Computed values

Task: estimate the HSE06@PBE result for a free-standing 2D crystal of monoclinic BiSbSeTe2 (space group C2/m, No. 12) (1 ML).
Answer: computed smallest direct gap 1.465 eV

Q: What does LDA give for trigonal AlIn2Sb3(11-20) surface (space group P3m1, No. 156) (6.8 Å slab) (remark: doubtful: the gap is so narrow that the bands may be crossed or inverted)?
A: The computed smallest direct gap is 0.457 eV.

Task: estimate the HSE06@PBE result for cubic PtK2Br6(111) surface (17.3 Å slab).
Answer: computed smallest direct gap 2.257 eV

Task: estimate the HSE06@PBE result for a free-standing 2D crystal of monoclinic ordered Sn0.25Ge0.75S0.5Se0.5 (space group Pm, No. 6) (1 ML).
Answer: computed smallest direct gap 1.845 eV

Q: What does HSEsol give for rhombohedral ordered K0.5Na0.5I(11-20) surface (space group R-3m, No. 166) (4.7 Å slab)?
A: The computed smallest direct gap is 4.614 eV.

Task: estimate the HSEsol result for orthorhombic BaH2(001) surface (7.8 Å slab).
Answer: computed smallest direct gap 3.496 eV

Task: estimate the PBE0@PBE result for TlBiSeTe (space group R3m).
Answer: computed smallest direct gap 0.909 eV

Task: estimate the PBE+D3 result for MgO.
Answer: computed smallest direct gap 4.689 eV
In experiments on it, the band gap is 7.7 eV (rock salt).

Task: estimate the PBE result for a free-standing 2D crystal of monoclinic Ga2InSe2S (space group Cm, No. 8) (1 ML).
Answer: computed smallest direct gap 2.029 eV

Task: estimate the PBE0@PBE result for tetragonal BiSi2NbO8(100) surface (space group I-4m2, No. 119) (6.9 Å slab).
Answer: computed smallest direct gap 4.486 eV

Task: estimate the RPBE result for tetragonal Ag2KSbTe4(100) surface (space group I-42m, No. 121) (18.3 Å slab).
Answer: computed smallest direct gap 0.485 eV

Task: estimate the HSE06@PBE result for tetragonal MgAs2O6 (space group P4_2/mnm, No. 136).
Answer: computed smallest direct gap 2.436 eV

Q: What does HSEsol give for tetragonal Li3Cl2I(110) surface (space group I4/mmm, No. 139) (13.7 Å slab)?
A: The computed smallest direct gap is 5.873 eV.

Q: What does HSE06@PBE give for a sheet of In2SbI (space group P63mc) (3 layers)?
A: The computed smallest direct gap is 1.110 eV.

Q: What does HSE06@PBE give for the (110) surface of BeZnSe2 (space group I-42d) (3.9 Å film)?
A: The computed smallest direct gap is 4.026 eV.

Q: What does HSE06 give for orthorhombic MgCaSi(010) surface (space group Pnma, No. 62) (8.8 Å slab)?
A: The computed smallest direct gap is 0.736 eV.
Measurements on bulk MgCaSi (Pnma) find a band gap of 0.26 eV (photoemission).

Task: estimate the rev-vdW-DF2 result for a free-standing 2D crystal of rhombohedral YbGePI (space group R3m, No. 160) (1 ML) (remark: 4f levels left out).
Answer: computed smallest direct gap 1.220 eV

Task: estimate the PBE result for trigonal TiSiC2(11-20) surface (space group P3m1, No. 156) (8.1 Å slab).
Answer: computed smallest direct gap 1.057 eV

Q: What does HSE06 give for tetragonal GeSe2 (space group I-42d, No. 122)?
A: The computed smallest direct gap is 2.600 eV.
Experiment gives GeSe2 (P21/c) a band gap of 2.5 eV (crystalline).

Task: estimate the vdW-DF-cx result for the (11-20) surface of GaBN2 (space group P3m1) (8.6 Å film).
Answer: computed smallest direct gap 2.206 eV

Task: estimate the r²SCAN+rVV10 result for tetragonal ordered MgS0.5Se0.5 (space group P4/mmm, No. 123).
Answer: computed smallest direct gap 2.886 eV

Q: What does HSE06@PBE give for the (0001) surface of α-quartz GeO2 (space group P3121) (7.5 Å film)?
A: The computed smallest direct gap is 4.849 eV.
Experimentally, bulk GeO2 (hexagonal, quartz type, P3121) has a band gap of 6.6 eV.

Q: What does HSE06@PBE give for a free-standing 2D crystal of monoclinic ordered InTe0.5Se0.25S0.25 (space group Cm, No. 8) (layer count 2)?
A: The computed smallest direct gap is 1.277 eV.

Task: estimate the PBE result for antifluorite SnMg2(111) surface (space group Fm-3m, No. 225) (11.8 Å slab) (remark: doubtful: the gap is so narrow that the bands may be crossed or inverted).
Answer: computed smallest direct gap 0.860 eV
In experiments on bulk SnMg2 (Fm-3m), the smallest direct gap is 1.2 eV.

Q: What does PBE give for orthorhombic PbF2 (space group P2_12_12_1, No. 19)?
A: The computed smallest direct gap is 4.355 eV.
Measurements on PbF2 (CaF2 type, Fm-3m) find a band gap of 5.0 eV (approximate).

Q: What does PBE give for cubic Cs2GeCl6(111) surface (space group Fm-3m, No. 225) (17.1 Å slab)?
A: The computed smallest direct gap is 2.248 eV.

Task: estimate the PBE result for monoclinic CuAgCs2O2(010) surface (space group C2/m, No. 12) (5.9 Å slab).
Answer: computed smallest direct gap 0.914 eV

Q: What does rev-vdW-DF2 give for a free-standing 2D crystal of orthorhombic ordered W0.5Mo0.5S2 (space group Pmmn, No. 59) (1 ML)?
A: The computed smallest direct gap is 1.766 eV.
Measurements on bulk W0.5Mo0.5S2 (alloy, 2H, P63/mmc) find a smallest direct gap of 1.94 eV (80 K, reflectance spectroscopy).

Q: What does HSE06 give for monoclinic Sc2YLaO6 (space group Cm, No. 8)?
A: The computed smallest direct gap is 5.012 eV.

Q: What does r2SCAN give for monoclinic ordered Ga0.4Al0.6Sb(11-20) surface (space group Cm, No. 8) (8.7 Å slab)?
A: The computed smallest direct gap is 1.410 eV.

Q: What does HSE06 give for cubic Cu4OS (space group P-43m, No. 215)?
A: The computed smallest direct gap is 2.404 eV.

Q: What does HSE06@PBE give for monoclinic AlGaInAs3(010) surface (space group Cm, No. 8) (6.2 Å slab)?
A: The computed smallest direct gap is 1.398 eV.